Computed values

DFT (PBEsol) run on Cs2Ba2AsSb [P4mm], at 1 GPa (remark: without LO-TO splitting) finished: highest zone-center phonon = 126 cm-1
rVV10 run on SiSSe [Ima2], at 8 GPa finished: volume = 20.7 Å³/atom
DFT-LDA run on GeSi2 [I-4m2], +1.2% uniaxial strain along [001] finished: energy relative to the unstrained cell = 1.056 meV/atom, uniaxial stress, positive in tension = 1.399 GPa
r2SCAN meta-GGA run on Ag3AsS2Te2 [C2] finished: formation energy = -0.08 eV/atom
AM05 run on SnAgPd2 [Fm-3m] (remark: doubtful: it includes the strain energy of another functional's geometry) finished: formation energy = -0.43 eV/atom
r2SCAN meta-GGA run on Pt2Rb3KH4 [P-4m2], -2.4% uniaxial strain along [100], other dimensions held finished: static dielectric constant = 6.3
DFT (PBEsol) run on B2PAs [I-42d] (remark: without LO-TO splitting) finished: highest zone-center phonon = 789 cm-1
r2SCAN+rVV10 run on CoMn2Ge [F-43m], +4.5% shear strain between [110] and [001] (remark: doubtful: the run may have ended in a false, metastable or unconverged electronic or spin state) finished: magnetic moment = 2.19 μB/atom [observed: unstrained CoMn2Ge (F-43m): saturation moment per atom = 0.7475 μB (polycrystal, 5 K, SQUID)]